DFT results

| Compound | Symmetry | Case | experiment | Functional | Remark | Net moment [μB/atom] |
|---|---|---|---|---|---|---|
| cubic perovskite strontium ferrate(IV) | Pm-3m | +2% biaxial strain parallel to (111), zero out-of-plane strain | unstrained SrFeO3 (Pm-3m): saturation moment per atom = 0.7 μB (in a saturating field, 4 K, pulsed-field magnetization along [111]) | DFT-HSE06 | - | 0.80 |
| Tm3PbSi | Pm-3m | - | - | MVS | - | 1.05 |
| Co5In2Ni | R3m | +1% biaxial strain parallel to (10-10) | - | HISS | doubtful: the cells may be in different spin or electronic states, so their differences needn't come from the stated change | 1.34 |
| MgCr3VS8 | R3m | - | - | DFT-r2SCAN | - | 0.69 |
| Hf5Mn4Cu | P4/mmm | -1.2% uniaxial deformation along [110] | - | SOGGA | - | 0.20 |
| CoPt4 | R-3m | spins 120° spiral | - | SOGGA | - | 0.01 |
| FeRhPd2 | P4/mmm | - | - | DFT (LDA) | - | 1.07 |
| VMo2TaSe8 | P3m1 | - | - | r2SCAN+rVV10 | - | 0.14 |
| FeSn5 | I4/mcm | - | - | DFT-PBEsol | - | 0.31 |
| Sr3Fe2O4I2 | I4/mmm | - | - | PBEsol+SOC | - | 0.62 |
| Mn2CoN | P-6m2 | - | - | DFT-r2SCAN | doubtful: the run may have ended in a false, metastable or unconverged electronic or spin state | 0.94 |
| Cr2Fe5Ni | I4/mmm | - | - | r2SCAN+rVV10 | doubtful | 0.71 |